DFT results

SCAN gives a neutral hafnium vacancy in orthorhombic TiHfO<sub>4</sub> (P2<sub>1</sub>2<sub>1</sub>2, #18) (24-atom supercell) a net spin magnetic moment per cell of 4 μ_B and a largest on-site spin moment of 0.642 μ_B.
PBEsol gives a neutral sulfur interstitial in hawleyite (CdS) (32-atom supercell, S-rich conditions) an E<sub>f</sub> of 1.54 eV.
PET-OMat-S (machine-learned potential) predicts that tin at the titanium position in trigonal Ti<sub>2</sub>ZrN<sub>3</sub> (P-3m1, #164) (1/8 substitution) has an energy of substitution of 6.41 eV.
r²SCAN gives hexagonal WMoN<sub>2</sub>(11-20) (P-6m2, #187) (4.3 Å thick) a work function of 4.29 eV.
PBEsol gives monoclinic TaNO(100) (C2/m, #12) (18.6 Å thick) an average distance from each atom to its closest neighbor of 1.932 Å, a film thickness measured between the outermost atomic centers of 17.12 Å and a closest atom–atom distance of 1.883 Å.
PBE predicts that rhombohedral BiSb(11-20) (R3m, #160) (8.9 Å thick) has an electron affinity (EA) of 4.17 eV.
SCAN predicts that HfWO5 (Pm) (remark: doubtful: the average over energy may be far from the value at the Fermi level itself, and can even change the other way) has a DOS within ~0.4 eV of E<sub>F</sub> of 0.021 states/eV per atom.
r²SCAN predicts that a neutral N vacancy (next to 3 Cr) in HfNbCrN3 (P3m1) (24-atom cell, from the pure elements) (remark: doubtful: it includes the strain energy of another functional's geometry) has an E<sub>f</sub> of -0.68 eV.
PW91 predicts that neutral antisite tin on the germanium sublattice in rhombohedral Sn<sub>4</sub>C<sub>3</sub>Ge (R3m, #160) (32-atom cell, chemical potentials of the pure elements) (remark: doubtful: it includes the strain energy of another functional's geometry) has an E<sub>f</sub> of 1.16 eV.
PBE gives a neutral zirconium vacancy (site 3 of 4) in trigonal SnZrC<sub>2</sub> (P3m1, #156) (48-atom supercell) an average outward displacement of the defect's nearest neighbors of 0.390 Å and a largest host-atom relaxation distance of 0.841 Å.
PET-OMat-S (machine-learned potential) predicts that TiNi2Al (Fm-3m) has an atomic volume of 12.7 Å³ per atom.
MACE-MPA-0 (machine-learned potential) gives cubic CeTe(110) (Pm-3m, #221) (8.0 Å thick) a surface energy of 0.56 J/m^2.
PBEsol predicts that tetragonal KCsH<sub>2</sub>F<sub>4</sub>(100) (I422, #97) (14.8 Å thick) (remark: doubtful: the cells may differ in a second way, such as a distortion that only some of them made, so their differences needn't come from the stated change) has an electron affinity (EA) of 1.12 eV.
revPBE predicts that fcc Co has a DOS within ~0.4 eV of E<sub>F</sub> of 1.131 states/eV per atom, a spin polarization near the Fermi level of -63.33 % and a largest on-site spin moment of 1.635 μ_B. When Co (cubic close-packed (fcc), nanocrystalline, Fm-3m) is measured, the ordered moment is 1.8 μB (film, 21.6 nm, for Co, 300 K, SQUID magnetometry).
PBE predicts that a sheet of BiSbSe2Te (R3m) (2 layers) has a calculated VBM–CBM gap of 0.56 eV. As measured, bulk BiSbSe2Te (alloy, R-3m) has a band gap of 0.26 eV (5 K, onset of infrared transmittance).
PET-MAD-S 1.6+D3(BJ) (machine-learned potential) gives rhombohedral Al<sub>3</sub>Ga<sub>2</sub>As<sub>5</sub> (R3m, #160) a G<sub>Hill</sub> of 40.56 GPa, an isotropic Young's modulus in the Voigt–Reuss–Hill (VRH) scheme of 101.7 GPa, a C<sub>11</sub> of 131.6 GPa, a C<sub>12</sub> of 42.01 GPa, a C<sub>13</sub> of 33.46 GPa and a C<sub>33</sub> of 140.3 GPa.